## NbWS2Se2 (P3m1), +0.8% biaxial strain in the (0001) plane
PBE+D3(BJ) results
calculated band gap: 0.0 eV

## ReTiSe4, 2D slab
PBEsol+SOC results
work function: 5.3 eV

## ScNaSe2O6 (Pnma), +6.75% shear strain between [010] and [100]
PBEsol results
remark: doubtful
electron effective mass: 2.08 electron masses

## CuSc (Pm-3m), on the lattice of ScAg
PBE results
bulk modulus: 41 GPa

## InS (P63mc)
PBE+D3(BJ) results
remark: without LO-TO splitting
highest zone-center phonon: 288 cm⁻¹
lab value: InS (Pnnm): highest zone-centre phonon = 317.6 cm⁻¹ (single crystal, 300 K, Raman scattering)

## Sr2ZrTiO6 (Amm2), started as Cm
r²SCAN results
volume: 13 Å³ per atom

## CdY2P2Br2 (R3m), +1.5% biaxial strain in the (0001) plane
HSE06 results
calculated smallest direct gap: 1.284 eV

## Ni6CoMn (R-3m), at 4 GPa
PBEsol results
change in volume: -1.863 %